Calculated properties

HSE06@PBE predicts that a 2D form of SnSe (tin selenide) (+1% in-plane biaxial strain) has a calculated Eg (direct) of 1.193 eV.
DFT (LDA) predicts that ordered WS₁.₅Se₀.₅ (P-6m2) (ordered, space group P-6m2, 15% unlike pairs) (remark: doubtful: it includes the strain energy of another functional's geometry) has a heat of formation of -0.91 eV atom⁻¹.
DFT (PBE) gives Pb3C2Ge (C2221) an electronic density of states near the Fermi level (within about 0.4 eV) of 0.174 states/eV per atom.
DFT (r2SCAN) predicts that CrLi₅Si₂O₈ (C2) has a max. atomic spin moment ms of 2.830 Bohr magnetons.
DFT (PBEsol) gives AlB₃N₂P₂ (P3m1) a lattice constant a of 3.030 Å, a unit-cell parameter c of 9.997 Å, a theoretical density of 3.120 g/cm^3 and a nearest-neighbor distance averaged over all atoms of 1.791 Å.
DFT (r2SCAN) predicts that GaIn₂As₃ (Imm2) has a lattice constant a of 4.207 Å, a unit-cell edge length b of 12.64 Å, a unit-cell parameter c of 5.977 Å, a theoretical density of 5.478 g/cm^3 and a nearest-neighbor distance averaged over all atoms of 2.520 Å.
DFT (LDA) gives MnFe2PtNi8 (Pmm2) (remark: doubtful: it includes the strain energy of another functional's geometry) a heat of formation of -0.06 eV atom⁻¹.
DFT (PBE) gives ZrTiVN3 (P-3m1) (P-3m1 order with 0% unlike pairs) a calculated band gap of 0.00 eV.
DFT (LDA) predicts that GaP (gallium phosphide) (ε_[110] = +1%, uniaxial) has an average electron effective mass of 0.30 mₑ. In the lab, GaP (F-43m) shows an electron mass of 0.25 m_e (n-type, cyclotron mass, B along [100], pulsed-field cyclotron resonance).
hybrid DFT (HSE06) gives FeTeO₄ (Cmmm) (remark: not the ground state) a calculated band gap of 0.00 eV.
DFT (LDA) predicts that Re₃WSTe₇ (Pm) (remark: doubtful: it includes the strain energy of another functional's geometry) has a heat of formation of -0.07 eV atom⁻¹.
DFT (PBE) gives ordered Mn₃Al₀.₅Ga₀.₅C (Fm-3m) (+1.6% strain along the [111] axis, no transverse cell relaxation) a spin polarisation in the vicinity of the Fermi level of -38.92 %, a max. atomic spin moment ms of 1.378 Bohr magnetons, a strain energy per atom of 2.839 meV/atom and a uniaxial stress (tension positive) of 5.224 GPa.
DFT (PBEsol) gives ZnSnN₂ (zinc tin nitride) (P3m1) a frequency of the lowest Γ-point optical mode (negative values denote imaginary frequencies) of 90.02 cm^-1.
PBE+rVV10L predicts that delta′-niobium nitride has an electronic density of states near the Fermi level (within about 0.2 eV) of 0.211 states/eV per atom, a ⟨vF⟩ of 4.357 10⁵ m/s and an energy relative to the WC-type phase of 37.08 meV/atom.
DFT (PBE) predicts that ordered Cd₀.₂Zn₀.₈O (Imm2) (lattice fixed to that of MgZn₄O₅) has a calculated Eg (direct) of 0.534 eV.
revPBE predicts that fcc titanium has an elastic modulus C44 of 58.79 GPa.
DFT (PBE) predicts that FePdB2 (Amm2) (+1.2% biaxial strain in the (001) plane) has a longest Fe bond length in the first coordination shell of 2.259 Å and a strain perpendicular to the (001) plane of -1.694 %.
DFT (PBE) predicts that TaHfSiGe (Pm) has a calculated band gap of 0.00 eV.
DFT (PBE) predicts that Ba₂OI₂ (Cmmm) (ε_[010] = -2%, uniaxial) has a volume of 35.8 Å³ per atom.
revPBE predicts that Pt2Co2GeSi3 (Pm) has an electronic density of states near the Fermi level (within about 0.2 eV) of 0.271 states/eV per atom.
PBE+D3(BJ) predicts that ordered Ge₀.₅Si₀.₅C (P-6m2) ((0001) plane strained biaxially by -0.75%) has a lattice constant a of 3.137 Å, a unit-cell parameter c of 6.690 Å, a theoretical density of 3.632 g/cm^3, a nearest-neighbor distance averaged over all atoms of 1.811 Å, a smallest first-neighbour distance of germanium of 1.811 Å and a longest Ge bond length in the first coordination shell of 1.811 Å.
MACE-MPA-0 (machine-learned potential) predicts that CuPt-ordered GaP₀.₅As₀.₅ (+3% strain along the [0001] axis, no transverse cell relaxation) (remark: without LO-TO splitting) has a highest-frequency Γ mode without LO–TO splitting of 317 cm^-1.
DFT (PBE) gives BiLiO₂ (R-3m) (remark: doubtful: the cell is unstable against strain in DFT) an elastic modulus C11 of 140.8 GPa, an elastic modulus C12 of 69.51 GPa, an elastic modulus C13 of 34.30 GPa, an elastic modulus C33 of 95.72 GPa and an elastic modulus C44 of 15.87 GPa.
DFT (PBEsol) predicts that ZnGeN₂ (zinc germanium nitride) (P3m1) has a volume of 11.5 Å³ per atom. Experiment gives ZnGeN2 (Pna21) a volume of 11.40 Å³/atom (diffraction).